DFT results

formula & space group & case & observed & theory & remark & result \\
\hline
MnCrSe2 & P4/mmm, #123 & - & - & hybrid DFT (HSE06) & - & calculated band gap Eg 0.0 eV \\
Pt3CoGeSi3 & Pm, #6 & - & - & vdW-DF-cx & - & N(E) within ~0.2 eV of EF 0.288 states/eV per atom \\
Cu6WTi & Pmm2, #25 & - & - & rSCAN & doubtful: it includes the strain energy of another functional's geometry & ΔEf 0.1 eV per atom \\
Fe7W & Im-3m & +2.25% shear strain between [110] and [001] & - & WC & - & net magnetization 1.7 μB per atom \\
NiPdPt2Co2 & C2/m, #12 & (001)-plane biaxial strain: +1%, cell clamped out of plane & - & BLYP & - & net magnetization 0.9 μB per atom \\
ordered Ba0.5Ca0.5TiO3 & P4/mmm, #123 & [110] axis strained uniaxially by +0.5% & - & DFT (r2SCAN) & doubtful & hole effective mass (harmonic mean over directions) 1.216 m0 \\
ordered BaSn0.5Ge0.5S2 & - & isolated sheet & - & HSE06@PBE & doubtful & EA 2.1 eV \\
BiFeO3 & P4mm & at 3 GPa & BiFeO3 (perovskite): saturation moment per atom 0.01 μB (in a saturating field, 5 K, weak ferromagnetism of canted antiferromagnet, epitaxial film, SQUID magnetometry) & DFT (LDA) & - & net magnetization 0.0 μB per atom \\
W2Ni2Pb4O13 & Imm2, #44 & - & - & DFT (r2SCAN) & - & largest single-site spin moment (m_max) 1.750 μB \\
ordered Cd0.6Mg0.4Se0.8Te0.2 & Cm, #8 & - & - & PET-OMat-S (machine-learned potential) & - & bulk modulus K 42 GPa \\
half-Heusler NiTbSb & F-43m, #216 & - & - & DFT (r2SCAN) & - & calculated band gap Eg 0.5 eV \\
TiGeSiO6 & P2, #3 & - & - & DFT (r2SCAN) & - & shortest bond length from O to its first coordination sphere 1.613 Å; maximum distance from O to its first-shell neighbors 1.804 Å \\
Mo3VRb2O12 & C2, #5 & - & - & PBE+U & - & net magnetization 0.1 μB per atom \\
Ag2SrSi2 & I4/mmm, #139 & pressure: 3 GPa & - & DFT (PBEsol) & - & N(E) within ~0.2 eV of EF 0.286 states/eV per atom \\
strontiofluorite (strontium fluoride) & - & (110)-plane biaxial strain: +1.6%, cell clamped out of plane & - & GW (G0W0@PBE) & - & calculated min. direct gap 10.13 eV \\
wurtzite indium(III) antimonide & - & (11-20)-plane biaxial strain: +1%, cell clamped out of plane & - & MACE-MPA-0 (machine-learned potential) & - & elastic strain energy 2.018 meV atom⁻¹; mean in-plane stress (negative in compression) 0.880 GPa \\
ordered W0.5Mo0.5SSe & P-6m2, #187 & - & - & GFN1-xTB (tight binding) & doubtful: it relaxed to a cell whose proportions differ from the given one's by over 8%; without LO-TO splitting & top zone-centre optical mode 398 1/cm \\
fcc gold & - & - & bulk modulus 173.5 GPa (single crystal, from literature single-crystal elastic constants) & PBE+D3(BJ) & - & bulk modulus K 165 GPa \\
NaInO & P4/mmm, #123 & - & - & SevenNet-l3i5 (machine-learned potential) & - & bulk modulus K 37 GPa \\
copper(I) oxide & Pn-3m, #224 & (001)-plane biaxial strain: +4.5%, cell clamped out of plane & - & DFT (PBE) & - & ⟨dNN⟩ 1.922 Å; shortest bond length from Cu to its first coordination sphere 1.922 Å; maximum distance from Cu to its first-shell neighbors 1.922 Å \\
MoSSe & - & sheet, +2% biaxial strain in its plane & - & DFT (PBE) & doubtful & EA 4.0 eV \\
ordered InTe0.25Se0.25S0.5 & P3m1, #156 & - & - & DFT (LDA) & without LO-TO splitting & top zone-centre optical mode 263 1/cm \\
BeS2 & Cccm & - & - & DFT (PBEsol) & - & cell volume per atom 21 A^3/atom \\
ordered Na0.5K0.5HO & Pm, #6 & - & - & DFT (PBEsol) & - & mean K-site bond distance (CN = 10) 2.749 Å \\